Simulation summary

Crystal, Space group, System, Functional, Result, measured
Al2SiZr, "Pmma, orthorhombic", -, r²SCAN, shear modulus G 61 GPa; Young's modulus E 153 GPa, -
IrSe4TlZn2, "P-3m1, trigonal", -, HSE, total magnetic moment per atom 0.00 μ_B/atom, -
W2Si, P4/nmm, -, r²SCAN, total magnetic moment per atom 0.00 μ_B/atom, -
MoTcTi, "Cmmm, orthorhombic", -, r²SCAN, total magnetic moment per atom 0.00 μ_B/atom, -
LaZrN2, R-3m, -, r2SCAN+rVV10, total magnetic moment per atom 0.00 μ_B/atom, -
Ag8Li2Mg5Pb5S20, "I-4, tetragonal", -, r²SCAN, K0 65 GPa, -
PbTiSnO6, P42nm, -, G0W0@r2SCAN, calculated fundamental band gap from G₀W₀ 3.13 eV, -
CuGaMg2O16W4, "P2/c, monoclinic", -, HSE, formation enthalpy -2.14 eV/atom, -
barium calcium tungsten oxide (Ba2CaWO6), "Fm-3m, cubic", -, HSE, calculated direct gap Eg^dir 4.37 eV; calculated density 6.67 g cm⁻³; energy relative to competing phases -62 meV/atom, "Ba2CaWO6 (I4/m): band gap = 3.6 eV (powder, diffuse reflectance)"
AsKO6Te, "Imma, orthorhombic", -, r²SCAN, total magnetic moment per atom 0.00 μ_B/atom, -
Cd14AuScZr2Ti14O48, R3, -, r²SCAN, V/N 12.0 Å^3/atom, -
CoPPt, "Pmn21, orthorhombic", -, r²SCAN, total magnetic moment per atom 0.00 μ_B/atom, -
orthorhombic calcium metatantalate(201) surface, -, -, r²SCAN, ionization energy 6.25 eV, -
Tl2Mg12Cd4InAlSe18, Pm, -, G0W0 with spin-orbit coupling, calculated band gap 2.46 eV, -
O36Sr11Tl2Zn23, "P1, triclinic", spin-paired calculation, HSE, V/N 12.6 Å^3/atom, -
Ir2La4O9, "P321, trigonal", -, HSE, formation enthalpy -2.52 eV/atom, -